Computed values

[DFT-r2SCAN] orthorhombic Fe3Co3Ga2 (Pmmm, no. 47), Pt at the Fe position (next to 4 Fe and 4 Ga), doped with 16.7% platinum: unit-cell parameter a = 4.049 angstrom, cell length b = 4.048 angstrom, cell length c = 5.875 angstrom, average of the 8 shortest interatomic distances from the doping site = 2.574 angstrom, ΔV_atom/V_atom = 2.488 %
[DFT-HSE06] Sr-hardystonite (Sr2ZnSi2O7), Pb at the Si position, 1-in-8 replacement: unit-cell parameter a = 8.065 angstrom, cell length c = 5.268 angstrom, average of the 4 shortest interatomic distances from the doping site = 2.031 angstrom, ΔV_atom/V_atom = 2.872 %
[DFT-PBEsol] monoclinic Fe2Co5Ni5 (C2/m, no. 12): unit-cell parameter a = 10.38 angstrom, cell length b = 3.504 angstrom, cell length c = 7.735 angstrom, density ρ = 9.221 g/cm3, avg. NN distance r_NN = 2.429 angstrom, cell angle beta (conventional cell) = 116.4 degrees
[DFT-r2SCAN] hexagonal LaAuGe (P-6m2, no. 187), Zn at the Ge position, 1-in-12 replacement: unit-cell parameter a = 4.459 angstrom, cell length c = 4.195 angstrom, average of the 3 shortest interatomic distances from the doping site = 2.560 angstrom, ΔV_atom/V_atom = -0.295 %
[DFT-r2SCAN] cubic Cr4AlTe8 (F-43m, no. 216): unit-cell parameter a = 11.32 angstrom, density ρ = 5.748 g/cm3, avg. NN distance r_NN = 2.673 angstrom, minimum nearest-neighbour distance = 2.636 angstrom
[DFT-r2SCAN] YSc5S6 (C2/m): unit-cell parameter a = 6.453 angstrom, cell length b = 11.16 angstrom, cell length c = 6.452 angstrom
[DFT-r2SCAN] LiBi (P4/mmm), Sb substituting for Bi, 1 in 16 (remark: doubtful: the k-mesh, or the interpolation on it, may be too coarse): unit-cell parameter a = 3.345 angstrom, cell length c = 4.199 angstrom
[DFT-r2SCAN] tetragonal Hf2Ge (I4/mcm, no. 140): unit-cell parameter a = 6.596 angstrom, cell length c = 5.294 angstrom [experiment: a = 6.596, c = 5.291 Å (polycrystal, X-ray powder diffraction)]
[DFT-r2SCAN] Mo4Ge3Si5 (P4mm): unit-cell parameter a = 3.246 angstrom, cell length c = 15.92 angstrom
[DFT-r2SCAN] Mg4AlSn (P4/mmm), Zn substituting for Al, 1 in 4: unit-cell parameter a = 4.681 angstrom, cell length c = 6.754 angstrom, average of the 8 shortest interatomic distances from the doping site = 2.821 angstrom, ΔV_atom/V_atom = -1.039 %
[DFT-r2SCAN] rhombohedral ordered Hf0.375Zr0.5Ti0.125N (R-3m, no. 166): unit-cell parameter a = 6.395 angstrom, cell length c = 15.72 angstrom
[DFT-HSE06] orthorhombic LaLuO3 (Pnma, no. 62), Hf at the Lu position, 1-in-8 replacement: unit-cell parameter a = 5.987 angstrom, cell length b = 8.353 angstrom, cell length c = 5.822 angstrom, average of the 6 shortest interatomic distances from the doping site = 2.159 angstrom, ΔV_atom/V_atom = -0.797 %